When Ba$_{2}$Bi$_{2}$O$_{2}$Se$_{3}$ (C2/m, No. 12) is calculated with r2SCAN+rVV10, the theoretical density is 6.74 g/cm3, the formation energy ΔE$_{cp}$ relative to the most competing phases is -53 meV atom⁻¹ and the E$_{coh}$ is 4.33 eV atom⁻¹.
When L21 CuRh$_{2}$Sn is calculated with r2SCAN, the theoretical density is 11.06 g/cm3, the formation energy ΔE$_{cp}$ relative to the most competing phases is -88 meV atom⁻¹, the E$_{coh}$ is 4.88 eV atom⁻¹ and the DOS at E$_{F}$ is 0.39 per eV per atom.
When BaCdSn (P-62m) is calculated with r2SCAN, the theoretical density is 6.27 g/cm3, the formation energy ΔE$_{cp}$ relative to the most competing phases is 92 meV atom⁻¹, the E$_{coh}$ is 2.70 eV atom⁻¹ and the DOS at E$_{F}$ is 0.14 per eV per atom.
We ran r2SCAN on KMo3Se3 (P63/m) and found that its ΔH$_{f}$ is -0.84 eV atom⁻¹.
When Cs$_{3}$I$_{5}$Mn (I4/mcm, No. 140) is calculated with r2SCAN+U, the theoretical density is 4.08 g/cm3 and the formation energy ΔE$_{cp}$ relative to the most competing phases is -3 meV atom⁻¹.
We ran r2SCAN on Cl$_{3}$CoH$_{3}$O (R3c, No. 161) and found that its ΔH$_{f}$ is -0.93 eV atom⁻¹.
When Sr2CoSbO6 (P-1) is calculated with r2SCAN+rVV10, the magnetization M is 0.00 μB per atom.
We ran r2SCAN on Cs$_{2}$MgMn$_{2}$Te$_{4}$ (P4$_{2}$/nnm, No. 134) and found that its atomic volume is 36.5 Å3/atom.
When L21 Fe$_{2}$SiTi is calculated with r2SCAN, the theoretical density is 6.93 g/cm3 and the E$_{coh}$ is 5.20 eV atom⁻¹.
We ran r2SCAN on CrLaN$_{4}$Y (Cmcm, No. 63) and found that its ΔH$_{f}$ is -1.30 eV atom⁻¹.
We ran a Pourbaix diagram (r2SCAN+U, with tabulated energies of ions and oxides) on Ba2NiPoO6 (Fm-3m) (pH: 7) and found that its Pourbaix decomposition energy at pH 7 and 1.23 V is 0.23 eV atom⁻¹, its atomic fraction lost to dissolution or gas evolution at pH 7 and 1.23 V (excluding O and H) is 75 % and its volume of O-bearing solid corrosion products normalized to the volume of material consumed (pH 7, 1.23 V) is 0.3.
We ran r2SCAN on FeK$_{3}$O$_{9}$Te$_{2}$ (P$\bar{1}$, No. 2) and found that its ΔH$_{f}$ is -1.52 eV atom⁻¹.
When Li$_{3}$NbNi$_{4}$O$_{8}$ (C2/m, No. 12) is calculated with r2SCAN+U, the magnetization M is 0.25 μB per atom.
We ran a learned potential, in random cells that it relaxed and DFT didn't on CuFeO$_{5}$P (C2/c, No. 15) (pair: Cu Fe) and found that its E$_{ord}$ (MLIP) is 27 meV atom⁻¹.
When Ge$_{4}$Li$_{3}$Mn$_{4}$Ni$_{5}$ (P$\bar{4}$3m, No. 215) is calculated with r2SCAN, the theoretical density is 6.99 g/cm3, the formation energy ΔE$_{cp}$ relative to the most competing phases is 29 meV atom⁻¹, the E$_{coh}$ is 3.84 eV atom⁻¹ and the DOS at E$_{F}$ is 0.33 per eV per atom.
We ran r2SCAN+rVV10 on IrNa$_{2}$O$_{6}$Ru (R$\bar{3}$, No. 148) and found that its theoretical density is 5.93 g/cm3, its formation energy ΔE$_{cp}$ relative to the most competing phases is 29 meV atom⁻¹ and its E$_{coh}$ is 4.68 eV atom⁻¹.
When thallium(I) difluorophosphate (P$\bar{1}$, No. 2) is calculated with rev-vdW-DF2, the magnetization M is 0.00 μB per atom.
When CoAlO2(OH)2 (Pmc21) is calculated with r2SCAN+rVV10, the atomic volume is 7.9 Å3/atom.
We ran PBE0 on elpasolite Cs2KInF6 (Fm-3m) and found that its magnetization M is 0.00 μB per atom.
When HP-potassium triborate is calculated with r2SCAN+rVV10, the magnetization M is 0.00 μB per atom.
We ran r2SCAN+rVV10 fit to orders on Cl$_{6}$CsRbTc$_{2}$ (Fm$\bar{3}$m, No. 225) (transition: Néel) and found that its Curie-Weiss temperature from energy mapping is -1235 K.
When Mg3Ag8Ga5 (Cmmm) is calculated with r2SCAN, the magnetization M is 0.00 μB per atom.
We ran r2SCAN on LiSrBi (Pnma) and found that its atomic volume is 29.0 Å3/atom.
We ran r2SCAN on Sc2FeSi2 (Immm) and found that its largest atom-resolved magnetic moment is 1.94 μ_B, its μ$_{0M}$ is 0.00 T, its unsigned degree of spin polarisation at E$_{F}$ is 0.0 % and its energetic preference for ferromagnetism over the lowest-lying alternative ordering is -73.2 meV per magnetic atom.
We ran r2SCAN on Cs$_{3}$Sn$_{3}$SrTl (P2$_{1}$/m, No. 11) and found that its theoretical density is 4.65 g/cm3 and its E$_{coh}$ is 2.36 eV atom⁻¹.
We ran r2SCAN+rVV10 on MoSe$_{4}$Ta (Pm, No. 6) and found that its atomic volume is 21.2 Å3/atom.
We ran r2SCAN on As$_{2}$CaFe$_{4}$ (Cmmm, No. 65) and found that its theoretical density is 5.87 g/cm3, its formation energy ΔE$_{cp}$ relative to the most competing phases is 99 meV atom⁻¹, its E$_{coh}$ is 4.10 eV atom⁻¹ and its DOS at E$_{F}$ is 0.66 per eV per atom.
We ran optB86b-vdW on SbI3Br2Cl6 (P-1) and found that its magnetization M is 0.00 μB per atom.
We ran r2SCAN+U on chromium(III) tantalate (I4$_{1}$md, No. 109) and found that its magnetization M is 0.00 μB per atom.
We ran PBEsol+U+V (U and V by linear response) on Mo$_{3}$O$_{6}$V (Pc, No. 7) (element: Mo) and found that its fundamental gap from Hubbard-corrected PBEsol (PBEsol+U+V) is 2.68 eV.
When BiMg$_{7}$ (P$\bar{6}$m2, No. 187) is calculated with r2SCAN+rVV10, the incompressibility is 42 GPa.
We ran r2SCAN on NiO$_{2}$Rb (C2/m, No. 12) and found that its ΔH$_{f}$ is -1.12 eV atom⁻¹.